Calculated properties

According to MS1, NaAc2FeSe6 (space group Fm-3m) has a calculated VBM–CBM gap of 0.00 eV.
According to SCAN+rVV10, HfTi2Mo2N5 (space group R3m) has a calculated VBM–CBM gap of 0.00 eV.
At the GW (G0W0@PBE) level, cubic SrCsH3 (space group Pm-3m, cubic) (ε = +2% along [001], all other strain components zero) shows a calculated VBM–CBM gap of 4.90 eV.
At the GGA-PBEsol level, tetragonal PbGa8 (space group I4/mmm, tetragonal) (constrained to the Al8Pb lattice) shows a calculated VBM–CBM gap of 0.00 eV.
According to r²SCAN, tetragonal AgLuS2 (space group I4_1md, tetragonal) (under 3 GPa) has a calculated VBM–CBM gap of 1.35 eV.
According to r²SCAN, ScCuPb (space group P-62m) (+1.6% biaxial strain in the (10-10) plane, other dimensions held) has a calculated VBM–CBM gap of 0.00 eV.
Experimentally, unstrained InF3 (R-3c) has a band gap of 8.2 eV. According to PBE0, cubic InF3 (indium fluoride) (space group Pm-3m, cubic) (constrained to the ScF3 lattice) has a calculated VBM–CBM gap of 7.34 eV.
At the SCAN level, tetragonal Sn4Au (space group I4_1/a, tetragonal) shows a calculated VBM–CBM gap of 0.00 eV.
When Mg2Ge (cubic, Fm-3m) is measured, the band gap is 0.55 eV. At the LAK level, orthorhombic Mg2Ge (magnesium germanide) (space group Pnma, orthorhombic) shows a calculated VBM–CBM gap of 0.00 eV.
Measurements on Fe2YGe2 (I4/mmm) find a band gap of 0 eV (a metal, no gap). At the MVS level, tetragonal Fe2YGe2 (space group I4/mmm, tetragonal) shows a calculated VBM–CBM gap of 0.00 eV.
At the r²SCAN level, rhombohedral Fe3Zn2Ge (space group R-3m, rhombohedral) shows a calculated VBM–CBM gap of 0.00 eV.
Experimentally, Sn (α, Fd-3m) has a band gap of 0.0 eV (300 K). According to mBEEF, bcc Sn (space group Im-3m) has a calculated VBM–CBM gap of 0.00 eV.
At the HSE06 level, trigonal ZnLiNaO2 (space group P3m1, trigonal) (-1.2% axial strain in the [0001] direction) shows a calculated VBM–CBM gap of 3.40 eV.
According to r2SCANh, PtZr3S6Se2 (space group R-3m) has a calculated VBM–CBM gap of 0.96 eV.
According to HSE06, rhombohedral Cd2HgS2Se (space group R3m, rhombohedral) has a calculated VBM–CBM gap of 0.95 eV.
According to r²SCAN, tetragonal In4Pt3IrSr2 (space group P-4m2, tetragonal) (under 6 GPa) has a calculated VBM–CBM gap of 0.00 eV.
According to r²SCAN, hexagonal Sn3Nb5C (space group P6_3/mcm, hexagonal) has a calculated VBM–CBM gap of 0.00 eV.
According to HSE06+D3, C2F4 (space group P21/c) has a calculated VBM–CBM gap of 6.48 eV.
According to B3PW91, orthorhombic HfK2HF5 (space group Amm2, orthorhombic) (under 8 GPa) has a calculated VBM–CBM gap of 7.24 eV.
At the HSE06 level, orthorhombic BaBF5 (space group Pmn2_1, orthorhombic) shows a calculated VBM–CBM gap of 9.85 eV.
At the LDA level, trigonal Al5CuIrTi (space group P3m1, trigonal) (+3% (0001) biaxial strain) shows a calculated VBM–CBM gap of 0.00 eV.
According to HSE06, orthorhombic AgNaSe (space group Cmme, orthorhombic) has a calculated VBM–CBM gap of 2.85 eV.
At the DD-RSH-CAM level, Ga6PAs5 (space group C2) (+3% uniaxial strain along [100], other dimensions held) shows a calculated VBM–CBM gap of 1.23 eV.
At the mBEEF level, rhombohedral InBiSe2Te (space group R-3m, rhombohedral) shows a calculated VBM–CBM gap of 0.80 eV.
At the TASK level, tetragonal KLiSO4 (space group I-4, tetragonal) shows a calculated VBM–CBM gap of 8.90 eV.
According to PBEsol+SOC, calcium ferrite-type Ti2NaO4 has a calculated VBM–CBM gap of 0.00 eV.
Experiment gives unstrained SiC (4H, P63mc) a band gap of 3.26 eV (below 5 K). According to HISS, 36H-SiC (space group P3m1) (+0.5% biaxial strain in the (0001) plane) has a calculated VBM–CBM gap of 3.23 eV.
At the LDA level, monoclinic LuYCl2Br4 (space group C2, monoclinic) (+1.5% (001) biaxial strain) shows a calculated VBM–CBM gap of 4.02 eV.
According to DD-RSH-CAM, hexagonal MoS2 (molybdenum disulfide) (space group P-6m2, hexagonal) (+1.5% (0001) biaxial strain) has a calculated VBM–CBM gap of 1.48 eV.
According to PBEsol+DMFT, TaMoCo8Al2 (space group P3m1) has a calculated VBM–CBM gap of 0.00 eV.
At the r2SCAN+D3(BJ) level, trigonal Sn3Ti2S4Se6 (space group P3m1, trigonal) (constrained to the Hf2Sn3S4Se6 lattice) (remark: doubtful: the gap is so narrow that the bands may be crossed or inverted) shows a calculated VBM–CBM gap of 0.12 eV.
As measured, unstrained TiSi (Pnma) has a band gap of 0 eV (metallic, no gap). At the PBEsol+DMFT level, FeB-type TiSi (space group Pnma) (+4.5% shear strain between [001] and [010]) shows a calculated VBM–CBM gap of 0.00 eV.